compound & symmetry & case & experiment & functional & calculated VBM–CBM gap [eV] \\
\hline
rhombohedral AlF₃ & - & - & band gap = 11.0 eV (approximate value) & hybrid DFT (HSE06) & 10.58 \\
monoclinic Pb₂ZnO₂BrCl & Cm & - & - & rVV10 & 2.28 \\
CaAu2SiSTe3 & Cm & - & - & evGW@r2SCAN & 1.50 \\
tetragonal ordered NiAl₀.₅Ga₀.₅ & P4/mmm & - & - & HSE12 & 0.00 \\
rock-salt ScSe & Fm-3m & - & - & hybrid DFT (HSE06) & 0.00 \\
MgZnO2 & Pmmn & at 8 GPa & MgZnO2 (alloy, P63mc): band gap = 4.5 eV (film) & DFT (PBEsol) & 2.57 \\
B2 IrAl & Pm-3m & - & - & DFT (PBEsol) & 0.00 \\
orthorhombic NbV₂CN₂ & Amm2 & - & - & SCAN & 0.00 \\
Sc3In2Sn & P4/mmm & - & - & DFT (PBEsol) & 0.00 \\
trigonal CaAl₂C₂ & P3̄m1 & at 4 GPa & - & M06-SX & 1.75 \\
tetragonal ordered Sn₀.₂₅Si₀.₇₅ & P4̄m2 & - & - & DFT (r2SCAN) & 0.38 \\
trigonal Hf₅ZrO₃ & P31m & - & - & vdW-DF2 & 0.00 \\
CsRbNaAlH6 & F-43m & -0.5% biaxial strain in the (001) plane & - & HISS & 3.79 \\
monoclinic Gd₃YO₄F₄ & Cm & - & - & hybrid DFT (HSE06) & 6.31 \\
NaKH2 & R3m & - & - & DD-RSH-CAM & 5.48 \\
rhombohedral CdAlSbSe & R3m & -3% (0001) biaxial strain & - & evGW0@r2SCAN & 1.43 \\
tetragonal WPd₂Ag & P4/mmm & +0.75% (001) biaxial strain & - & LDA+SOC & 0.00 \\
monoclinic Fe₂Pd₃Ni & C2/m & - & - & DFT (PBEsol) & 0.00 \\
MgZn3Zr4Rh4 & I4mm & -2.4% uniaxial strain along [001] & - & optB88-vdW & 0.00 \\
Ga4SiO8 & C2/m & - & - & HISS & 5.78 \\
MoSnS2Te2 & C2 & - & - & PBEsol+DMFT & 0.89 \\
rhombohedral Ca₂Co₃Au & R3̄m & +1% (101̄0) biaxial strain & - & DFT (PBEsol) & 0.00 \\
Sc2Se3 & C2/c & - & Sc2Se3 (Fddd): band gap = 2.13 eV & DFT (PBEsol) & 0.36 \\
tetragonal MgScNO & P4/mmm & at 2.5 GPa & - & HSEsol & 1.86 \\